First-principles data

[r²SCAN+D4] AgInS2 (Pna21), (100) surface, 7.0 Å film: ionisation energy = 6.09 eV
[r2SCAN] Cu2SiO3 (Cmc21), (110) surface, 4.7 Å film: ionisation energy = 6.00 eV
[PBEsol] pseudobrookite-type TiSc2O5, (0 0 1) surface, film thickness 15.0 Å: ionisation energy = 7.35 eV
[PBEsol] AlCuSeTe (Cc), (0 1 0) surface, film thickness 16.3 Å: ionisation energy = 5.22 eV
[MS0] ScHfTaO6 (P42nm), (100) surface, 9.6 Å film: ionisation energy = 7.95 eV
[PBEsol] ordered Hg0.4Zn0.6Se0.8Te0.2 (Imm2), (0 1 0) surface, film thickness 4.2 Å: ionisation energy = 4.84 eV
[PBEsol] silver(I) sulfite (P21/c), (0 0 1) surface, film thickness 9.4 Å: ionisation energy = 6.08 eV
[HSE06] Na2Li2NpO5 (Cm), (010) surface, 4.5 Å film: ionisation energy = 5.51 eV
[PBEsol] FrAuSe (Cmcm), (100) surface, 7.3 Å film: ionisation energy = 4.17 eV
[HSE06] SnPo (F-43m), (1 1 0) surface, film thickness 10.2 Å: ionisation energy = 5.06 eV
[r²SCAN+rVV10] ZrOTe (P4/nmm), atomically thin sheet, 1 ML: ionisation energy = 5.50 eV
[rev-vdW-DF2] zirconium(IV) selenide (P63mc), atomically thin sheet, 2-layer (remark: doubtful): ionisation energy = 5.75 eV; vs experiment: ZrSe2 (P-3m1): ionisation energy = 6.12 eV (single crystal, (001) face, photoemission)
[PBEsol+D3(BJ)] alpha-dilithium oxide, (1 1 0) surface, film thickness 4.9 Å: ionisation energy = 4.81 eV
[r2SCAN] Bi2MgSr2 (Cmc21), (1 1 0) surface, film thickness 14.1 Å: ionisation energy = 3.09 eV
[r²SCAN+D3(BJ)] ordered W0.75Mo0.25STe, selenium-for-sulfur substitution (Se_S) (site 2 of 2) in a sheet, 1/12 substitution: ionisation energy = 5.22 eV
[HSE06] Ag2ThBa2Se5 (C2/m), (1 0 0) surface, film thickness 6.3 Å: ionisation energy = 4.23 eV
[r2SCAN] Ra2GeO4 (I4/mmm), (1 0 0) surface, film thickness 10.1 Å: ionisation energy = 3.24 eV
[PBEsol] In2Sr2O5, (100)-oriented slab, about 14 Å thick, orientation given in the ordered crystal's axes, with barium in place of the outermost strontium: ionisation energy = 3.58 eV
[LDA] ordered In0.25Ga0.75Se (P2/m), atomically thin sheet, 2-layer: ionisation energy = 5.73 eV
[HSE06] calcium magnesium dioxide, (010)-oriented slab, ~9 Å thick, outermost Mg replaced by Cd: ionisation energy = 4.64 eV
[r²SCAN+rVV10] Mg2Al2S2Se3 (P-3m1), sheet, 2 layers: ionisation energy = 5.05 eV
[PBEsol] TlY2RbS4 (P-6m2), (11-20) surface, film thickness 10.0 Å: ionisation energy = 4.21 eV
[PBEsol] In3AlO6 (P-6m2), (11-20) surface, 5.1 Å film: ionisation energy = 5.95 eV
[r²SCAN+rVV10] GeSi5 (P21/m), (0 1 0) surface, 3.9-Å-thick slab passivated with hydrogen: ionisation energy = 5.20 eV
[r²SCAN+rVV10] zinc titanium nitride (Pna21), (0 1 0) surface, film thickness 13.0 Å: ionisation energy = 4.64 eV
[HISS] PdFeLa2O6 (R-3), (11-20) surface, film thickness 8.5 Å (remark: not the ground state): ionisation energy = 6.38 eV
[r²SCAN+D3(BJ)] magnesium titanium trioxide (P-1), (0 0 1) surface, film thickness 10.1 Å: ionisation energy = 7.31 eV
[LDA] germanium(II) telluride (P212121), atomically thin sheet, 2-layer: ionisation energy = 4.96 eV
[PBEsol] CeBaN2 (P63/mmc), (11-20) surface, film thickness 5.5 Å: ionisation energy = 1.89 eV
[PBEsol+D3] HgRbSbSe3 (P21/c), (0 0 1) surface, film thickness 4.2 Å: ionisation energy = 4.42 eV
[PBEsol] tetragonal yttrium oxide chloride, (1 0 0) surface, film thickness 7.7 Å: ionisation energy = 6.61 eV
[PBEsol] ordered Mg0.5Zn0.5O (P4/nmm), (1 0 0) surface, film thickness 4.5 Å: ionisation energy = 4.36 eV